Relaxed structures from a DFT study of interstitial Cu in La2O3 (Ia-3)

They can include metastable forms and reference structures, such as a clean host or a free molecule. Learned potentials proposed many of the starting structures, and made any amorphous part.

A periodic cell (CuLa32O48, charge +2, atomic moments summing to 1 μB), relaxed in r2SCAN with forces of up to 0.17 eV/Å left:
81
Lattice="0 0 -11.3787 0 11.3787 0 11.3787 0 0" pbc="T T T"
La 5.689 0.003 -11.36
La 5.726 5.684 -11.353
La 2.838 8.902 -11.36
La 2.841 3.154 -11.32
La 11.341 5.685 -11.327
O 1.571 7.181 -10.252
O 4.116 1.472 -10.196
O 7.291 4.234 -10.203
O 9.758 9.944 -10.233
O 10.225 1.612 -9.895
O 6.847 7.275 -9.893
O 4.537 9.794 -9.882
O 7.145 1.177 -9.787
O 1.188 4.118 -9.813
O 4.241 4.557 -9.781
O 9.902 6.877 -9.783
O 1.46 10.26 -9.794
La 11.363 8.582 -8.877
La 5.701 2.859 -8.836
La 8.238 5.683 -8.551
La 2.537 5.76 -8.605
La 3.182 0.026 -8.543
La 8.835 11.373 -8.54
La 11.345 2.791 -8.239
La 5.693 8.53 -8.187
O 9.966 4.493 -7.308
O 7.136 10.19 -7.292
O 1.461 1.207 -7.249
O 1.155 7.376 -7.179
O 4.546 1.579 -7.14
O 6.895 4.113 -7.118
O 4.151 6.74 -7.111
O 10.212 9.824 -7.137
O 9.786 1.454 -6.853
O 7.32 7.162 -6.854
O 4.128 9.94 -6.866
O 1.902 4.504 -6.551
La 5.719 0.018 -5.689
La 11.345 0.026 -5.66
La 2.863 2.418 -5.654
La 8.565 3.141 -5.668
La 11.267 5.763 -5.728
La 2.777 8.399 -5.734
La 8.549 8.89 -5.682
La 5.909 5.714 -5.647
Cu 3.036 5.638 -5.462
O 7.297 1.446 -4.505
O 4.07 4.254 -4.526
O 9.793 7.177 -4.503
O 1.549 9.944 -4.485
O 1.543 6.713 -4.264
O 4.322 7.077 -4.319
O 1.154 1.576 -4.196
O 10.228 4.134 -4.235
O 6.817 9.753 -4.237
O 4.24 1.165 -4.09
O 7.179 4.496 -4.054
O 9.924 10.197 -4.06
La 11.377 8.534 -3.158
La 5.706 2.825 -3.137
La 2.511 0.022 -2.799
La 8.879 5.69 -2.807
La 8.199 11.366 -2.818
La 3.151 5.689 -2.62
La 11.376 2.863 -2.502
La 5.672 8.535 -2.512
O 9.905 1.175 -1.588
O 7.14 6.867 -1.596
O 4.23 10.21 -1.579
O 6.84 1.582 -1.461
O 1.439 4.533 -1.495
O 1.147 9.799 -1.466
O 4.513 4.094 -1.435
O 10.236 7.278 -1.448
O 7.21 9.879 -1.189
O 1.578 1.475 -1.133
O 9.783 4.231 -1.142
O 4.121 7.176 -1.111
La 11.36 0.006 -0.011
La 8.521 2.515 0.001
La 8.523 8.22 0

A periodic cell (CuLa32O48, charge +2, net moment 1 μB), relaxed in HSE06 with forces of up to 0.12 eV/Å left:
81
Lattice="0 0 -11.3787 0 11.3787 0 11.3787 0 0" pbc="T T T"
O 4.182 1.481 -10.255
O 7.292 4.224 -10.258
O 1.597 7.223 -10.216
O 9.815 9.914 -10.233
O 1.138 4.172 -9.921
O 6.846 7.269 -9.929
O 4.566 9.813 -9.94
O 7.229 1.204 -9.837
O 10.522 1.38 -9.803
O 4.223 4.536 -9.82
O 9.918 6.838 -9.814
O 1.426 10.337 -9.668
Cu 0.417 0.306 -8.891
La 5.719 2.89 -8.9
La 11.341 8.459 -8.856
La 2.543 5.728 -8.555
La 8.179 5.721 -8.55
La 3.4 0.001 -8.547
La 8.798 11.358 -8.517
La 11.344 3.089 -8.166
La 5.715 8.514 -8.201
O 1.395 1.051 -7.488
O 9.897 4.627 -7.251
O 4.232 6.865 -7.282
O 7.166 10.219 -7.271
O 4.547 1.592 -7.17
O 6.852 4.133 -7.173
O 1.164 7.271 -7.155
O 10.25 9.858 -7.182
O 9.792 1.514 -6.888
O 1.578 4.216 -6.87
O 7.277 7.178 -6.854
O 4.169 9.917 -6.846
La 5.719 0.007 -5.674
La 2.899 2.552 -5.697
La 8.519 3.205 -5.69
La 0.008 5.733 -5.654
La 5.691 5.708 -5.698
La 2.858 8.226 -5.701
La 8.541 8.866 -5.694
La 11.332 0.027 -5.631
O 4.091 4.223 -4.555
O 1.578 9.949 -4.55
O 7.272 1.482 -4.539
O 9.807 7.176 -4.533
O 1.198 1.621 -4.299
O 10.218 4.13 -4.235
O 4.531 7.281 -4.235
O 6.878 9.803 -4.246
O 4.243 1.189 -4.131
O 7.144 4.549 -4.112
O 1.476 6.866 -4.112
O 9.93 10.243 -4.098
La 5.694 2.879 -3.182
La 0.018 8.518 -3.208
La 2.565 0.011 -2.897
La 8.184 0.019 -2.888
La 3.184 5.703 -2.852
La 8.862 5.704 -2.85
La 0.023 2.892 -2.552
La 5.707 8.538 -2.539
O 9.904 1.198 -1.625
O 1.473 4.53 -1.596
O 7.149 6.862 -1.596
O 4.259 10.237 -1.604
O 6.894 1.643 -1.467
O 4.506 4.111 -1.472
O 10.216 7.304 -1.48
O 1.22 9.75 -1.49
O 1.553 1.423 -1.221
O 9.813 4.234 -1.165
O 4.104 7.183 -1.16
O 7.303 9.942 -1.191
La 11.29 11.268 -0.321
La 5.733 0.022 -0.05
La 8.528 2.543 -0.049
La 2.829 3.167 -0.004
La 0.018 5.731 -0.045
La 5.688 5.691 -0.026
La 8.521 8.204 -0.015
La 2.91 8.861 -0.034

A periodic cell (CuLa32O48, charge +1), relaxed in HSE06:
81
Lattice="0 0 -11.3787 0 11.3787 0 11.3787 0 0" pbc="T T T"
O 7.298 4.223 -10.252
O 9.777 9.889 -10.251
O 4.171 1.477 -10.246
O 1.594 7.202 -10.229
O 1.152 4.16 -9.922
O 6.843 7.266 -9.93
O 4.563 9.82 -9.934
O 7.221 1.192 -9.828
O 10.453 1.431 -9.845
O 4.229 4.532 -9.815
O 9.919 6.84 -9.813
O 1.436 10.282 -9.794
Cu 0.496 0.341 -8.878
La 5.722 2.877 -8.9
La 11.356 8.498 -8.88
La 3.337 0.006 -8.55
La 2.533 5.724 -8.556
La 8.188 5.713 -8.549
La 8.854 11.368 -8.534
La 11.358 3.013 -8.174
La 5.714 8.528 -8.208
O 1.433 1.162 -7.371
O 9.896 4.605 -7.254
O 4.234 6.869 -7.284
O 7.17 10.223 -7.278
O 4.552 1.589 -7.178
O 6.848 4.131 -7.171
O 1.165 7.286 -7.166
O 10.243 9.833 -7.175
O 9.775 1.509 -6.852
O 1.587 4.25 -6.862
O 7.276 7.176 -6.857
O 4.152 9.924 -6.856
La 5.718 0.015 -5.689
La 11.349 0.031 -5.661
La 2.875 2.539 -5.71
La 8.523 3.206 -5.692
La 0.005 5.729 -5.675
La 5.691 5.705 -5.698
La 2.851 8.225 -5.707
La 8.542 8.874 -5.698
O 1.583 9.946 -4.56
O 7.27 1.483 -4.532
O 4.099 4.23 -4.55
O 9.801 7.175 -4.536
O 1.189 1.616 -4.274
O 10.222 4.13 -4.233
O 4.529 7.284 -4.239
O 6.868 9.806 -4.247
O 4.24 1.183 -4.135
O 7.144 4.548 -4.107
O 1.473 6.868 -4.118
O 9.924 10.244 -4.109
La 5.69 2.868 -3.185
La 0.014 8.533 -3.209
La 2.549 0.013 -2.889
La 8.192 0.018 -2.876
La 3.182 5.701 -2.854
La 8.871 5.703 -2.854
La 0.021 2.877 -2.542
La 5.702 8.54 -2.534
O 9.907 1.193 -1.62
O 1.472 4.533 -1.595
O 7.146 6.852 -1.602
O 4.256 10.239 -1.601
O 6.894 1.635 -1.463
O 4.509 4.108 -1.472
O 10.221 7.295 -1.484
O 1.214 9.76 -1.51
O 1.573 1.441 -1.214
O 9.811 4.232 -1.164
O 4.108 7.174 -1.167
O 7.292 9.932 -1.192
La 11.319 11.291 -0.209
La 5.731 0.02 -0.04
La 8.558 2.521 -0.025
La 2.829 3.166 -0.003
La 0.017 5.72 -0.034
La 5.686 5.686 -0.023
La 8.524 8.197 -0.019
La 2.884 8.877 -0.027

A periodic cell (CuLa32O48, net moment 1 μB), relaxed in HSE06:
81
Lattice="0 0 -11.3787 0 11.3787 0 11.3787 0 0" pbc="T T T"
La 8.603 2.582 -11.343
La 11.319 5.641 -11.338
O 7.191 4.22 -10.309
O 9.775 9.9 -10.259
O 4.174 1.468 -10.248
O 1.584 7.192 -10.213
O 1.235 4.144 -9.915
O 6.848 7.257 -9.938
O 4.572 9.803 -9.933
O 7.227 1.193 -9.822
O 10.487 1.373 -9.836
O 4.227 4.541 -9.816
O 9.907 6.917 -9.795
O 1.456 10.275 -9.804
Cu 0.528 0.335 -8.852
La 5.714 2.879 -8.91
La 11.364 8.507 -8.877
La 8.241 5.642 -8.609
La 2.537 5.719 -8.555
La 3.351 11.373 -8.549
La 8.861 11.371 -8.535
La 11.283 3.057 -8.242
La 5.742 8.508 -8.206
O 1.455 1.138 -7.35
O 4.246 6.87 -7.285
O 7.176 10.22 -7.276
O 4.553 1.582 -7.179
O 6.853 4.119 -7.186
O 9.889 4.645 -7.161
O 1.176 7.3 -7.157
O 10.244 9.838 -7.166
O 9.77 1.515 -6.856
O 1.575 4.258 -6.869
O 4.164 9.917 -6.852
O 7.289 7.169 -6.847
La 5.721 0.014 -5.689
La 11.351 0.04 -5.663
La 2.855 2.539 -5.736
La 8.53 3.214 -5.69
La 0.014 5.726 -5.671
La 5.701 5.705 -5.713
La 2.859 8.226 -5.703
La 8.545 8.87 -5.697
O 4.087 4.231 -4.562
O 1.584 9.946 -4.559
O 7.267 1.483 -4.531
O 9.811 7.188 -4.526
O 1.189 1.617 -4.278
O 10.229 4.132 -4.231
O 4.535 7.282 -4.244
O 6.869 9.81 -4.245
O 4.239 1.18 -4.14
O 7.137 4.549 -4.118
O 1.481 6.882 -4.105
O 9.929 10.249 -4.097
La 5.688 2.869 -3.186
La 0.012 8.527 -3.189
La 2.55 0.012 -2.891
La 8.194 0.039 -2.862
La 3.167 5.698 -2.853
La 8.864 5.709 -2.859
La 0.013 2.876 -2.548
La 5.695 8.545 -2.54
O 9.912 1.196 -1.606
O 1.455 4.518 -1.586
O 7.135 6.868 -1.614
O 4.254 10.243 -1.602
O 6.867 1.628 -1.471
O 4.497 4.116 -1.489
O 10.203 7.284 -1.471
O 1.22 9.758 -1.51
O 1.58 1.437 -1.221
O 9.785 4.228 -1.24
O 4.09 7.182 -1.186
O 7.29 9.94 -1.198
La 11.322 11.293 -0.201
La 5.743 0.03 -0.043
La 2.833 3.165 -0.008
La 5.673 5.695 -0.029
La 8.523 8.206 -0.017
La 2.874 8.867 -0.025

A periodic cell (CuLa32O48, charge -1), relaxed in HSE06:
81
Lattice="0 0 -11.3787 0 11.3787 0 11.3787 0 0" pbc="T T T"
La 2.866 8.865 -11.372
La 5.707 11.36 -11.358
O 9.925 9.924 -10.395
O 4.112 1.445 -10.212
O 7.275 4.184 -10.217
O 1.599 7.152 -10.23
O 10.231 1.599 -9.916
O 1.17 4.093 -9.93
O 9.925 6.677 -9.924
O 6.675 7.14 -9.925
O 4.542 9.799 -9.893
O 7.174 1.147 -9.799
O 4.219 4.489 -9.789
O 1.504 10.219 -9.792
La 5.694 2.82 -8.865
La 0.009 8.527 -8.897
La 3.179 0.002 -8.518
La 8.897 0.004 -8.541
La 2.511 5.686 -8.547
La 8.168 5.677 -8.523
Cu 8.539 8.522 -8.546
La 11.371 2.864 -8.202
La 5.684 8.544 -8.168
O 1.469 1.198 -7.277
O 9.894 4.54 -7.268
O 4.186 6.848 -7.274
O 6.835 4.087 -7.152
O 1.146 7.267 -7.174
O 4.518 1.594 -7.136
O 10.397 9.928 -7.14
O 7.14 10.398 -7.139
O 1.574 4.242 -6.855
O 9.792 1.502 -6.848
O 4.088 9.915 -6.835
O 7.139 7.14 -6.67
La 0.005 0.041 -5.678
La 2.841 2.533 -5.685
La 8.518 3.178 -5.686
La 5.647 5.677 -5.683
La 11.361 5.706 -5.707
La 2.821 8.2 -5.695
La 8.54 8.895 -5.684
La 5.678 0.004 -5.648
O 7.276 1.468 -4.49
O 4.074 4.217 -4.497
O 9.8 7.173 -4.543
O 1.596 9.93 -4.518
O 1.191 1.612 -4.217
O 10.213 4.111 -4.244
O 4.49 7.277 -4.219
O 6.848 9.794 -4.185
O 4.217 1.19 -4.075
O 7.137 4.518 -4.093
O 1.445 6.853 -4.112
O 9.915 10.23 -4.09
La 5.684 2.842 -3.156
La 0.002 8.549 -3.179
La 8.866 5.694 -2.869
La 2.531 0.004 -2.839
La 3.156 5.684 -2.846
La 8.204 11.372 -2.823
La 0.005 2.847 -2.532
La 5.687 8.515 -2.511
O 9.932 1.169 -1.595
O 1.47 4.499 -1.611
O 7.153 6.834 -1.599
O 4.244 10.212 -1.575
O 4.498 4.076 -1.47
O 10.218 7.272 -1.503
O 1.197 9.788 -1.469
O 6.853 1.574 -1.446
O 1.611 1.47 -1.187
O 9.791 4.219 -1.196
O 4.094 7.137 -1.168
O 7.267 9.894 -1.149
La 0.04 0.007 -0.003
La 8.547 2.508 -0.003
La 2.847 3.157 -0.004
La 5.684 5.647 -0.009
La 0.009 5.683 -0.039
La 8.526 8.171 -0.013

A periodic cell (CuLa32O48, charge -2, net moment 1 μB), relaxed in HSE06:
81
Lattice="0 0 -11.3787 0 11.3787 0 11.3787 0 0" pbc="T T T"
La 8.504 8.194 -11.36
La 2.856 8.864 -11.366
La 5.75 11.317 -11.317
O 9.971 9.899 -10.424
O 4.125 1.437 -10.21
O 7.275 4.182 -10.231
O 1.597 7.142 -10.23
O 9.901 6.643 -9.972
O 10.23 1.596 -9.925
O 1.17 4.083 -9.933
O 6.641 7.093 -9.899
O 4.504 9.791 -9.888
O 7.179 1.184 -9.793
O 4.216 4.479 -9.792
O 1.506 10.231 -9.793
La 5.701 2.831 -8.864
La 11.361 8.502 -8.872
La 8.872 11.359 -8.563
La 3.171 0.005 -8.518
La 2.517 5.681 -8.548
La 8.194 5.706 -8.503
Cu 8.534 8.531 -8.535
La 11.366 2.856 -8.203
La 5.708 8.564 -8.195
O 1.473 1.208 -7.274
O 9.888 4.503 -7.274
O 4.183 6.835 -7.274
O 1.185 7.274 -7.179
O 10.427 9.972 -7.168
O 4.518 1.605 -7.134
O 6.837 4.091 -7.142
O 7.166 10.425 -7.095
O 1.564 4.251 -6.857
O 9.792 1.505 -6.836
O 4.092 9.923 -6.838
O 7.095 7.166 -6.641
La 0 0.044 -5.682
La 2.841 2.54 -5.686
La 8.519 3.17 -5.682
La 5.644 5.681 -5.688
La 11.317 5.749 -5.75
La 2.832 8.203 -5.701
La 8.564 8.871 -5.708
La 5.681 11.377 -5.643
O 7.274 1.472 -4.48
O 4.067 4.219 -4.49
O 9.792 7.179 -4.503
O 1.605 9.931 -4.518
O 10.211 4.123 -4.251
O 1.197 1.62 -4.219
O 4.481 7.274 -4.215
O 6.836 9.791 -4.183
O 4.219 1.197 -4.067
O 7.134 4.518 -4.082
O 1.438 6.855 -4.124
O 9.924 10.229 -4.092
La 0.006 8.548 -3.171
La 5.687 2.84 -3.147
La 8.865 5.7 -2.857
La 2.54 0.001 -2.842
La 3.148 5.686 -2.846
La 8.202 11.365 -2.832
La 0.001 2.847 -2.54
La 5.682 8.518 -2.517
O 9.932 1.169 -1.606
O 1.469 4.49 -1.621
O 7.143 6.837 -1.597
O 4.251 10.211 -1.564
O 4.491 4.068 -1.468
O 10.231 7.274 -1.506
O 1.208 9.791 -1.473
O 6.856 1.564 -1.437
O 1.621 1.468 -1.197
O 9.793 4.215 -1.208
O 4.083 7.135 -1.169
O 7.274 9.887 -1.185
La 0.044 0.005 0
La 8.548 2.516 -0.006
La 2.847 3.147 -0.001
La 5.689 5.643 -0.006
La 0.007 5.688 -0.045

A periodic cell (CuLa32O48, charge -3), relaxed in HSE06:
81
Lattice="0 0 -11.3787 0 11.3787 0 11.3787 0 0" pbc="T T T"
La 5.648 5.692 -11.373
La 11.358 5.696 -11.359
La 8.533 8.193 -11.374
La 11.376 0.067 -11.294
La 2.788 3.126 -11.327
O 4.178 1.487 -10.277
O 9.727 9.913 -10.293
O 7.22 4.261 -10.224
O 1.584 7.115 -10.243
O 9.964 1.844 -9.961
O 1.626 10.086 -9.958
O 1.132 4.146 -9.907
O 6.824 7.273 -9.916
O 4.591 9.786 -9.918
O 7.111 1.153 -9.813
O 4.199 4.523 -9.788
O 9.864 6.811 -9.82
La 5.693 2.833 -8.886
La 0.019 8.615 -8.809
La 8.922 0 -8.534
La 2.477 5.689 -8.534
La 8.19 5.688 -8.535
Cu 0.636 11.367 -8.524
La 3.262 11.377 -8.531
La 0.015 2.762 -8.26
La 5.694 8.547 -8.184
O 9.866 4.564 -7.25
O 4.198 6.857 -7.285
O 7.112 10.227 -7.257
O 6.821 4.107 -7.154
O 1.127 7.225 -7.166
O 1.627 1.305 -7.122
O 4.591 1.593 -7.15
O 9.96 9.537 -7.11
O 9.726 1.467 -6.779
O 1.584 4.265 -6.827
O 7.223 7.117 -6.847
O 4.184 9.893 -6.79
La 2.78 8.259 -5.751
La 0 11.309 -5.771
La 5.708 0.011 -5.684
La 2.832 2.523 -5.659
La 8.531 3.186 -5.698
La 5.646 5.692 -5.696
La 11.36 5.68 -5.708
La 8.471 8.814 -5.646
O 7.272 1.483 -4.505
O 4.111 4.26 -4.496
O 9.779 7.113 -4.501
O 1.566 9.906 -4.484
O 1.172 1.595 -4.189
O 10.204 4.104 -4.228
O 4.519 7.291 -4.245
O 6.8 9.834 -4.187
O 4.231 1.173 -4.085
O 7.127 4.544 -4.101
O 1.452 6.851 -4.11
O 9.882 10.157 -4.078
La 5.673 2.844 -3.168
La 11.365 8.543 -3.161
La 2.48 0.002 -2.842
La 8.22 0 -2.845
La 3.156 5.691 -2.849
La 8.856 5.69 -2.846
La 11.367 2.836 -2.529
La 5.676 8.534 -2.523
O 9.882 1.222 -1.614
O 1.453 4.532 -1.582
O 7.129 6.835 -1.589
O 4.231 10.204 -1.606
O 6.799 1.547 -1.503
O 10.206 7.271 -1.462
O 1.171 9.783 -1.501
O 4.521 4.094 -1.448
O 1.563 1.474 -1.198
O 9.779 4.265 -1.189
O 4.11 7.121 -1.199
O 7.272 9.897 -1.185
La 8.471 2.565 -0.045
La 2.832 8.857 -0.032
La 5.705 11.369 -0.008

A periodic cell (CuLa32O48, charge +3, net moment 2 μB), relaxed in HSE06:
81
Lattice="0 0 -11.3787 0 11.3787 0 11.3787 0 0" pbc="T T T"
La 2.841 3.179 -11.362
La 5.685 11.372 -11.365
O 7.227 4.26 -10.272
O 4.103 1.479 -10.218
O 1.557 7.147 -10.186
O 10.184 1.571 -9.914
O 1.161 4.097 -9.9
O 4.452 9.786 -9.936
O 9.487 9.811 -9.938
O 7.113 1.227 -9.777
O 4.215 4.566 -9.819
O 7.128 7.591 -9.787
O 1.423 10.283 -9.824
O 9.785 7.144 -9.466
La 5.64 2.873 -8.869
La 0.164 8.556 -8.794
La 3.16 0.034 -8.545
La 8.793 0.173 -8.508
La 8.254 5.519 -8.546
La 2.507 5.658 -8.507
Cu 8.524 8.535 -8.526
La 5.505 8.514 -8.258
La 0.03 2.821 -8.181
O 7.262 9.926 -7.587
O 9.933 4.465 -7.276
O 9.919 9.48 -7.265
O 1.453 1.125 -7.234
O 4.508 1.595 -7.152
O 4.245 6.788 -7.229
O 6.865 4.121 -7.136
O 1.217 7.285 -7.115
O 7.563 7.26 -7.115
O 4.112 9.923 -6.866
O 9.82 1.431 -6.781
O 1.567 4.214 -6.834
La 5.612 0.036 -5.656
La 2.827 2.512 -5.691
La 11.363 5.697 -5.688
La 0.025 0.027 -5.616
La 8.546 3.17 -5.65
La 5.657 5.631 -5.649
La 2.86 8.19 -5.641
La 8.503 8.803 -5.509
O 7.229 1.466 -4.557
O 4.132 4.231 -4.545
O 9.774 7.125 -4.455
O 1.583 9.909 -4.509
O 6.777 9.833 -4.252
O 1.127 1.55 -4.223
O 10.217 4.114 -4.203
O 4.555 7.244 -4.216
O 4.22 1.14 -4.133
O 7.151 4.519 -4.089
O 1.467 6.843 -4.103
O 9.912 10.195 -4.115
La 5.687 2.841 -3.17
La 0.02 8.515 -3.163
La 8.18 0.04 -2.864
La 3.17 5.697 -2.847
La 8.867 5.652 -2.81
La 2.498 11.374 -2.828
La 11.361 2.85 -2.502
La 5.648 8.557 -2.509
O 9.896 1.172 -1.585
O 7.135 6.876 -1.558
O 4.2 10.228 -1.57
O 6.832 1.579 -1.47
O 4.541 4.143 -1.45
O 1.449 4.553 -1.54
O 1.114 9.827 -1.456
O 10.271 7.237 -1.421
O 4.086 7.16 -1.165
O 7.274 9.946 -1.219
O 1.537 1.46 -1.128
O 9.818 4.226 -1.116
La 8.545 8.267 -0.164
La 5.644 5.666 -0.056
La 0.009 0.062 -0.024
La 8.504 2.521 -0.023
La 0.057 5.655 -0.016
La 2.81 8.88 -0.031

A periodic cell (CuLa32O48, charge +3), relaxed in DD-RSH-CAM with forces of up to 0.11 eV/Å left:
81
Lattice="0 0 -11.3787 0 11.3787 0 11.3787 0 0" pbc="T T T"
La 2.849 3.157 -11.364
La 5.691 11.365 -11.369
O 9.8 10.044 -10.283
O 4.123 1.47 -10.209
O 7.247 4.299 -10.211
O 1.521 7.144 -10.199
O 10.194 1.65 -9.939
O 1.167 4.091 -9.912
O 4.469 9.763 -9.927
O 7.14 1.205 -9.783
O 4.226 4.563 -9.809
O 1.498 10.301 -9.84
O 7.258 7.75 -9.613
O 9.67 7.32 -9.298
La 5.658 2.861 -8.866
La 0.207 8.6 -8.842
La 8.878 0.142 -8.647
La 3.179 0.036 -8.545
La 2.488 5.656 -8.508
Cu 8.523 8.536 -8.526
La 8.167 5.55 -8.404
La 0.012 2.832 -8.185
La 5.46 8.47 -8.209
O 7.376 9.751 -7.755
O 9.789 9.321 -7.439
O 9.907 4.486 -7.271
O 1.443 1.128 -7.242
O 4.169 6.769 -7.211
O 4.502 1.599 -7.141
O 6.855 4.04 -7.111
O 1.2 7.308 -7.125
O 4.147 9.928 -6.853
O 9.8 1.393 -6.842
O 1.546 4.222 -6.842
O 7.247 7.027 -6.769
La 2.821 2.536 -5.689
La 11.354 5.706 -5.686
La 0.028 0.068 -5.592
La 5.589 0.068 -5.609
La 8.537 3.147 -5.639
La 5.655 5.634 -5.645
La 2.842 8.182 -5.63
La 8.438 8.726 -5.523
O 7.23 1.458 -4.534
O 4.069 4.19 -4.463
O 9.77 7.131 -4.45
O 1.557 9.919 -4.527
O 6.78 9.819 -4.269
O 1.117 1.554 -4.246
O 10.211 4.119 -4.218
O 4.519 7.238 -4.189
O 9.888 10.172 -4.169
O 4.218 1.131 -4.142
O 1.453 6.857 -4.103
O 7.147 4.485 -4.05
La 5.681 2.835 -3.156
La 0.007 8.531 -3.177
La 8.187 0.037 -2.866
La 3.162 5.699 -2.845
La 8.86 5.657 -2.81
La 2.506 11.372 -2.825
La 11.37 2.854 -2.517
La 5.662 8.539 -2.496
O 9.899 1.207 -1.623
O 4.216 10.212 -1.572
O 6.84 1.573 -1.453
O 1.449 4.561 -1.531
O 7.159 6.897 -1.504
O 1.148 9.831 -1.485
O 4.553 4.138 -1.428
O 10.267 7.25 -1.404
O 1.601 1.502 -1.208
O 7.278 9.941 -1.225
O 9.819 4.236 -1.141
O 4.112 7.152 -1.145
La 8.608 8.344 -0.15
La 0.08 5.625 -0.061
La 5.639 5.624 -0.079
La 0.015 0.058 -0.03
La 8.513 2.547 -0.032
La 2.827 8.891 -0.044

A periodic cell (CuLa32O48, charge +3), relaxed in DD-RSH-CAM with forces of up to 0.14 eV/Å left:
81
Lattice="0 0 -11.3787 0 11.3787 0 11.3787 0 0" pbc="T T T"
La 2.846 3.158 -11.362
La 5.694 11.367 -11.366
O 9.787 10.03 -10.265
O 4.12 1.468 -10.21
O 7.246 4.286 -10.214
O 1.528 7.147 -10.199
O 10.194 1.647 -9.935
O 1.166 4.091 -9.912
O 4.472 9.766 -9.923
O 7.144 1.204 -9.781
O 4.226 4.558 -9.807
O 1.495 10.295 -9.835
O 7.223 7.703 -9.65
O 9.695 7.273 -9.348
La 5.656 2.855 -8.867
La 0.204 8.592 -8.848
La 8.879 0.152 -8.633
La 3.177 0.035 -8.539
La 2.49 5.656 -8.514
Cu 8.523 8.534 -8.527
La 8.168 5.543 -8.42
La 0.013 2.836 -8.185
La 5.463 8.475 -8.206
O 7.354 9.797 -7.704
O 9.821 9.367 -7.402
O 9.904 4.487 -7.273
O 1.442 1.133 -7.243
O 4.172 6.775 -7.217
O 4.502 1.599 -7.14
O 6.854 4.045 -7.116
O 1.197 7.306 -7.129
O 4.142 9.924 -6.854
O 9.802 1.405 -6.838
O 1.549 4.224 -6.843
O 7.26 7.042 -6.786
La 2.824 2.534 -5.69
La 11.352 5.703 -5.689
La 0.026 0.06 -5.602
La 5.593 0.063 -5.618
La 8.534 3.148 -5.64
La 5.663 5.645 -5.649
La 2.837 8.183 -5.633
La 8.442 8.739 -5.513
O 7.229 1.457 -4.532
O 4.073 4.196 -4.471
O 9.772 7.134 -4.451
O 1.559 9.919 -4.527
O 6.78 9.82 -4.262
O 1.116 1.55 -4.248
O 10.211 4.117 -4.218
O 4.518 7.242 -4.194
O 9.89 10.174 -4.158
O 4.222 1.13 -4.141
O 7.149 4.488 -4.054
O 1.451 6.854 -4.106
La 5.678 2.843 -3.159
La 0.013 8.533 -3.174
La 8.187 0.035 -2.862
La 3.163 5.7 -2.849
La 8.861 5.656 -2.812
La 2.505 11.37 -2.824
La 11.369 2.849 -2.513
La 5.658 8.537 -2.498
O 9.898 1.203 -1.62
O 4.217 10.215 -1.568
O 6.838 1.576 -1.455
O 1.446 4.563 -1.53
O 7.157 6.894 -1.516
O 1.151 9.829 -1.478
O 4.554 4.143 -1.425
O 10.267 7.251 -1.411
O 1.595 1.496 -1.202
O 7.276 9.937 -1.222
O 9.82 4.236 -1.141
O 4.11 7.152 -1.147
La 8.603 8.33 -0.156
La 0.075 5.631 -0.053
La 5.642 5.633 -0.069
La 0.006 0.047 -0.025
La 8.515 2.546 -0.034
La 2.832 8.888 -0.04

A periodic cell (CuLa32O48, charge +1), relaxed in DD-RSH-CAM:
81
Lattice="0 0 -11.3787 0 11.3787 0 11.3787 0 0" pbc="T T T"
O 4.169 1.479 -10.243
O 7.294 4.223 -10.249
O 1.593 7.198 -10.226
O 9.78 9.893 -10.246
O 1.156 4.163 -9.923
O 6.848 7.267 -9.93
O 4.557 9.824 -9.931
O 7.215 1.194 -9.831
O 10.438 1.431 -9.844
O 4.228 4.531 -9.819
O 9.919 6.845 -9.818
O 1.438 10.271 -9.792
La 5.72 2.878 -8.907
La 11.36 8.498 -8.888
Cu 0.467 0.311 -8.847
La 2.53 5.725 -8.555
La 8.185 5.714 -8.552
La 3.336 0.006 -8.549
La 8.85 11.372 -8.534
La 11.36 3.01 -8.172
La 5.712 8.527 -8.201
O 1.436 1.159 -7.355
O 9.899 4.6 -7.258
O 4.235 6.87 -7.282
O 7.169 10.22 -7.278
O 4.548 1.585 -7.181
O 6.853 4.134 -7.175
O 1.17 7.283 -7.167
O 10.247 9.845 -7.18
O 9.782 1.509 -6.86
O 1.586 4.246 -6.868
O 7.277 7.176 -6.863
O 4.155 9.924 -6.86
La 5.718 0.014 -5.689
La 11.351 0.037 -5.653
La 2.873 2.532 -5.709
La 8.525 3.211 -5.696
La 0.009 5.728 -5.676
La 5.692 5.707 -5.699
La 2.855 8.219 -5.708
La 8.544 8.882 -5.702
O 1.582 9.943 -4.554
O 7.271 1.485 -4.531
O 4.104 4.228 -4.548
O 9.806 7.174 -4.537
O 1.193 1.614 -4.268
O 10.219 4.132 -4.235
O 4.526 7.281 -4.238
O 6.873 9.81 -4.246
O 4.24 1.186 -4.136
O 7.147 4.544 -4.114
O 1.476 6.872 -4.122
O 9.924 10.24 -4.113
La 5.693 2.871 -3.192
La 0.014 8.532 -3.213
La 2.544 0.014 -2.886
La 8.189 0.017 -2.878
La 3.189 5.7 -2.856
La 8.874 5.701 -2.853
La 0.021 2.879 -2.537
La 5.702 8.54 -2.531
O 9.909 1.192 -1.617
O 1.474 4.53 -1.594
O 7.147 6.858 -1.601
O 4.253 10.234 -1.598
O 6.897 1.631 -1.463
O 4.508 4.112 -1.475
O 10.217 7.29 -1.487
O 1.212 9.765 -1.508
O 1.57 1.446 -1.215
O 9.815 4.231 -1.167
O 4.109 7.177 -1.171
O 7.286 9.933 -1.195
La 11.32 11.296 -0.207
La 5.726 0.019 -0.039
La 8.557 2.513 -0.024
La 2.833 3.176 -0.005
La 0.017 5.721 -0.036
La 5.689 5.689 -0.025
La 8.524 8.194 -0.021
La 2.881 8.884 -0.024
